DFT-r2SCAN predicts that Mg_In in Ti4InSnC2 (P-6m2) (1/4 substitution) has an a-axis length of 3.143 Å, a c of 14.00 Å, an average distance from the dopant site to its 12 nearest neighbors of 3.092 Å and a volumetric strain based on volume per atom of 0.138 %.

DFT-HSE06 gives Mn_Lu in fergusonite LuNbO4 (C2/c) (1/4 substitution) an a-axis length of 6.825 Å, a cell length b of 10.91 Å, a c of 4.971 Å, an average distance from the dopant site to its 8 nearest neighbors of 2.343 Å and a volumetric strain based on volume per atom of -1.693 %.

DFT-r2SCAN gives ordered AlP0.8Sb0.2 (Cm) an a-axis length of 13.15 Å, a cell length b of 3.967 Å and a c of 9.723 Å.

DFT-r2SCAN gives S substituting for Ge (next to 4 Si) in SiGe (Imm2) (1 in 16) an a-axis length of 7.855 Å, a cell length b of 7.858 Å, a c of 11.02 Å, an average distance from the dopant site to its 4 nearest neighbors of 2.460 Å and a volumetric strain based on volume per atom of -0.355 %.

DFT-r2SCAN gives InAl2B2As5 (R3m) an a-axis length of 3.818 Å and a c of 48.10 Å.

DFT-r2SCAN gives CsCoC4O4 (I-4) an a-axis length of 8.341 Å and a c of 5.332 Å.

DFT-r2SCAN predicts that BaCaZnSe3 (Cmcm) has an a-axis length of 4.243 Å, a cell length b of 14.15 Å and a c of 11.04 Å.

DFT-r2SCAN gives Au substituting for Pt (site 1 of 3) in Na3Pt10Si5 (R32) (1 in 20) an a-axis length of 10.25 Å, a c of 10.15 Å, an average distance from the dopant site to its 3 nearest neighbors of 2.658 Å and a volumetric strain based on volume per atom of 0.976 %.

DFT-r2SCAN gives Si_Al (site 4 of 5) in GaAl5P5As (P3m1) (1/20 substitution) an a-axis length of 3.890 Å, a c of 19.01 Å, an average distance from the dopant site to its 4 nearest neighbors of 2.312 Å and a volumetric strain based on volume per atom of -0.624 %.

DFT-r2SCAN gives W7Mo5 (Cmmm) an a-axis length of 6.327 Å, a cell length b of 18.94 Å and a c of 3.164 Å.

Experimentally, As2Te3 (C2/m) has a = 14.342, b = 4.016, c = 9.89 Å (300 K, powder X-ray diffraction, on the paper's own axes). rVV10 gives alpha-As2Te3 (C2/m) an a-axis length of 14.55 Å, a cell length b of 4.136 Å, a c of 10.18 Å and a conventional unit-cell parameter β of 96.54 deg.

Experimentally, CePd2Zn3 (P6/mmm) has a = 5.384, c = 4.277 Å (X-ray diffraction). DFT-PBEsol gives CePd2Zn3 (P6/mmm) an a-axis length of 5.225 Å and a c of 4.318 Å.

r2SCAN+D3(BJ) predicts that W_Ta (site 2 of 3) in TaSe2 (P-6m2) (1/16 substitution) has an a-axis length of 3.443 Å, a c of 25.69 Å, an average distance from the dopant site to its 6 nearest neighbors of 2.558 Å and a volumetric strain based on volume per atom of -0.311 %.

r2SCAN+D3(BJ) predicts that Br_Se in Zr3S5Se (P1) (1/4 substitution) has an a-axis length of 3.682 Å, a cell length b of 5.946 Å, a c of 9.734 Å, an average distance from the dopant site to its 3 nearest neighbors of 2.836 Å and a volumetric strain based on volume per atom of -0.077 %.

DFT-PBEsol gives ScTlIn2Cl6 (R3) an a-axis length of 7.564 Å and a c of 18.52 Å.

When K2O (CaF2 type, Fm-3m) is measured, the density is 2.32 g/cm³. DFT-HSE06 predicts that K2O (P42/mnm) has an a-axis length of 6.091 Å, a c of 4.196 Å, a mass per unit volume of 2.010 g/cm³, a ⟨d_NN⟩ of 2.656 Å and an average nearest-neighbor distance around K (CN = 3) of 2.663 Å.